Calculated properties

Task: estimate the PBEsol result for monoclinic cadmium hafnate [Cm].
Answer: atomic volume 12.3 Å³/atom

Q: What does PET-OMat-S (machine-learned potential) give for orthorhombic Al2B2P3N [Fmm2]?
A: The atomic volume is 13.6 Å³/atom.

Task: estimate the PET-OMat-S (machine-learned potential) result for LiGd3Ag4 [Im-3m].
Answer: atomic volume 23.9 Å³/atom

Task: estimate the PET-MAD-S 1.6+D3(BJ) (machine-learned potential) result for monoclinic W2SSe3 [P2/m].
Answer: atomic volume 20.1 Å³/atom

Q: What does PET-OMAD-S+D3(BJ) (machine-learned potential) give for monoclinic Hf2ZrSSe5 [Cm]?
A: The atomic volume is 22.2 Å³/atom.

Q: What does SevenNet-l3i5 (machine-learned potential) give for cubic Sn4GeC3 [P-43m]?
A: The atomic volume is 19.0 Å³/atom.

Task: estimate the r2SCAN result for tetragonal TlSe [I4/mcm].
Answer: atomic volume 29.4 Å³/atom
In experiments on it, the volume is 28.02 Å³/atom (diffraction).

Task: estimate the PBE+D3 result for ZnSnO3 [C2/m].
Answer: atomic volume 12.7 Å³/atom

Q: What does PET-OMat-S (machine-learned potential) give for monoclinic Ta3Nb3C4N2 [C2]?
A: The atomic volume is 12.1 Å³/atom.

Q: What does PBE give for PdTeSe [P3m1]?
A: The atomic volume is 22.7 Å³/atom.

Q: What does PBEsol give for rhombohedral KRbSn2O3 [R-3m]?
A: The atomic volume is 22.1 Å³/atom.

Task: estimate the PET-OMat-S (machine-learned potential) result for TaMo3N4 [C2/m].
Answer: atomic volume 10.3 Å³/atom

Task: estimate the PBEsol result for Ni4GeSi [Pmn21].
Answer: atomic volume 11.0 Å³/atom

Task: estimate the PBE+D3(BJ) result for monoclinic HfMoS4 [Pm].
Answer: atomic volume 18.7 Å³/atom

Task: estimate the MACE-MPA-0 (machine-learned potential) result for trigonal In2GaAlSb4 [P3m1].
Answer: atomic volume 32.9 Å³/atom

Task: estimate the PET-MAD-S 1.6 (machine-learned potential) result for MgCdZn2Se4 [P3m1].
Answer: atomic volume 25.1 Å³/atom

Task: estimate the MACE-MPA-0 (machine-learned potential) result for tetragonal ThRu2Ge2 [I4/mmm].
Answer: atomic volume 18.4 Å³/atom

Q: What does PET-OMAD-S (machine-learned potential) give for tetragonal Mg2Zn [I4/mmm]?
A: The atomic volume is 19.0 Å³/atom.

Task: estimate the PET-MAD-S 1.6 (machine-learned potential) result for CdAl2SnSb4 [Cm].
Answer: atomic volume 32.0 Å³/atom

Task: estimate the LDA result for tetragonal strontium titanate.
Answer: atomic volume 11.5 Å³/atom
Experiment gives it a volume of 11.84 Å³/atom (diffraction).

Task: estimate the revPBE result for monoclinic YGaInN3 [Cm].
Answer: atomic volume 15.7 Å³/atom

Q: What does PBE give for In3Al2As2Sb3 [R3m]?
A: The atomic volume is 31.1 Å³/atom.

Task: estimate the PBEsol result for TaN [P-62m].
Answer: atomic volume 11.2 Å³/atom
Experiment gives it a volume of 11.34 Å³/atom (diffraction).

Task: estimate the PBEsol result for monoclinic Hg2SSe [Cm].
Answer: atomic volume 27.2 Å³/atom

Q: What does r2SCAN give for ilmenite-type NaNbO3 [R-3]?
A: The atomic volume is 12.8 Å³/atom.
In the lab, it shows a volume of 12.83 Å³/atom (diffraction).

Q: What does GFN1-xTB (tight binding) give for Sn2Ge5C [Pm]?
A: The atomic volume is 22.9 Å³/atom.

Task: estimate the PBE result for rhombohedral LuAl3O6 [R-3].
Answer: atomic volume 9.9 Å³/atom

Q: What does r2SCAN give for orthorhombic GaAlP2 [Pmc21]?
A: The atomic volume is 20.4 Å³/atom.

Task: estimate the SevenNet-0 (machine-learned potential) result for ZrTiO4 [I41/a].
Answer: atomic volume 11.0 Å³/atom

Q: What does LDA give for monoclinic HfZrTi4N6 [C2]?
A: The atomic volume is 10.0 Å³/atom.

Q: What does r2SCAN give for tetragonal ZrTi2N2O [I4mm]?
A: The atomic volume is 10.6 Å³/atom.

Task: estimate the PBEsol result for orthorhombic V2RuCoGe2 [Pmn21].
Answer: atomic volume 13.3 Å³/atom